Simulation summary

DFT-LDA run on half-Heusler HfPtPb [F-43m] finished: lowest optical phonon at the zone centre (negative if imaginary) = 134.3 cm⁻¹
HSE06 hybrid DFT run on MgCu2SiSSe3 [Cm, monoclinic], Cm chemical order, 50% hetero-pairs finished: calculated band gap = 2.00 eV
r2SCAN meta-GGA run on LiAg2TaSe4 [I-4, tetragonal], -4.5% [100] uniaxial strain, lateral dimensions fixed (remark: doubtful) finished: hole mass (harmonic mean over directions) = 0.876 m_e
DFT (PBEsol) run on CoSnAl2 [Cmcm, orthorhombic] finished: bulk modulus = 114 GPa
r2SCAN meta-GGA run on V3WSi2C6 [P3m1, trigonal] finished: formation energy = 0.05 eV per atom
rev-vdW-DF2 run on Ca2GaSe4 [P21/c, monoclinic], using the Ba2GaSe4 cell parameters finished: calculated band gap = 1.31 eV
HSE06 hybrid DFT run on MgCd2S2Se [I4mm, tetragonal] finished: calculated smallest direct gap = 2.403 eV
HSE06 hybrid DFT run on CuAu-I-type PtMn, +3% (100) biaxial strain, out-of-plane dimension fixed (remark: doubtful: the run may have ended in a false, metastable or unconverged electronic or spin state) finished: density of states within about 0.4 eV of the Fermi level = 0.280 states/eV per atom
HSE06 hybrid DFT run on Pt3S3TeSe2 [Cm, monoclinic], -0.8% biaxial strain parallel to (001) finished: density of states within about 0.2 eV of the Fermi level = 0.091 states/eV per atom
DD-r2SCANH run on LiCd2ScTe4 [I-42m, tetragonal] finished: calculated band gap = 2.75 eV
DFT (PBEsol) run on zinc gallium selenide (ZnGa2Se4) [Fd-3m, cubic] finished: volume = 21.6 Å³ per atom
DFT-LDA run on MgZrCo2 [Fm-3m, cubic] finished: formation energy = -0.24 eV per atom
HISS run on Si4CSn2Ge [P1], Cm order with 33% unlike pairs finished: density of states within about 0.4 eV of the Fermi level = 0.168 states/eV per atom
OFR2 run on MnPdNi6 [P-6m2] finished: magnetic moment = 0.96 μB per atom
r2SCAN+D3(BJ) run on acetonitrile (C2H3N) [P21/c, monoclinic], 3 GPa (remark: doubtful) finished: hole mass (harmonic mean over directions) = 3.018 m_e
DFT (PBEsol) run on L21 MnNi2Sb finished: lattice constant a = 5.970 Å, density = 9.178 g/cm³, mean distance to the nearest neighbour = 2.585 Å, shortest distance from Sb to its first shell of neighbours = 2.585 Å, longest distance from Sb to its first shell of neighbours = 2.585 Å; vs experimental value: a = 6.027 Å (L2_1 Heusler austenite)
LAK run on Ta3CoNi2Si3 [P3m1, trigonal] (remark: doubtful: it includes the strain energy of another functional's geometry) finished: formation energy = -0.08 eV per atom
PET-OMat-S (machine-learned potential) run on Be2Hg3Se2Te3 [R3m] finished: lowest optical phonon at the zone centre (negative if imaginary) = 18.59 cm⁻¹
r2SCAN meta-GGA run on VW [Pm-3m, cubic] finished: longitudinal speed of sound in a polycrystal = 4.945 km/s, transverse speed of sound in a polycrystal = 1.995 km/s, elastic Debye temperature = 276.4 K
DFT (PBEsol) run on W2MoSiC4 [P3m1, trigonal], P3m1 chemical order, 30% hetero-pairs finished: volume = 11.9 Å³ per atom
DFT (PBEsol) run on silica (SiO2) [I-42d, tetragonal], 6 GPa finished: volume = 12.3 Å³ per atom; vs experimental value: SiO2 (P3221) at ambient pressure: volume = 12.56 Å³/atom (diffraction)
DFT (PBEsol) run on VPd3 [P63/mmc, hexagonal] finished: density of states within about 0.2 eV of the Fermi level = 0.834 states/eV per atom, spin polarisation near the Fermi level = 52.29 %, shear modulus (Hill average) = 76.34 GPa, Young's modulus (Hill average) = 204.8 GPa, elastic constant C11 = 343.2 GPa, elastic constant C12 = 155.5 GPa; vs experimental value: VPd3 (I4/mmm): shear modulus = 75.5 GPa (ultrasonic sound velocities at 10 MHz)
SOGGA11 run on La2FeHgO6 [R3], R3 order with 43% unlike pairs (remark: doubtful: it includes the strain energy of another functional's geometry) finished: energy relative to the R-3 order with 57% unlike pairs = 34.35 meV/atom
PET-OMAD-S (machine-learned potential) run on ZrW2TiC4 [C2/m, monoclinic], +2.4% biaxial strain parallel to (001) finished: energy relative to the unstrained cell = 21.32 meV/atom, mean in-plane stress, positive in tension = 12.86 GPa
optB88-vdW run on TiPt2S2Se4 [P3m1, trigonal], 0.5 GPa finished: density of states within about 0.2 eV of the Fermi level = 0.243 states/eV per atom
TM run on Mg4Sn3S7 [Imm2, orthorhombic] finished: calculated band gap = 0.23 eV
r2SCAN meta-GGA run on BaAu3Ni2 [P6/mmm, hexagonal] finished: bulk modulus = 108 GPa
evGW@r2SCAN run on CsAuHgSe2 [Cmme, orthorhombic], using the CsAuHgS2 cell parameters finished: calculated band gap = 2.47 eV
MS-B86bl run on ZnNi5 [P6/mmm] finished: magnetic moment = 0.45 μB per atom
mTASK run on delafossite CuAlO2 [R-3m], +2% uniaxial strain along [0001] (remark: doubtful) finished: hole mass (harmonic mean over directions) = 1.593 m_e; vs experimental value: unstrained CuAlO2 (delafossite 3R, R-3m): hole mass = 0.6 m_e (single crystal, in the basal plane, 300 K, ARPES)
r2SCAN+rVV10 run on C3H5AuClN [P21/m, monoclinic], 2 GPa finished: calculated smallest direct gap = 3.601 eV
HSE12s run on Ca8Co [Fm-3m], +1.5% uniaxial strain along [110] finished: calculated band gap = 0.00 eV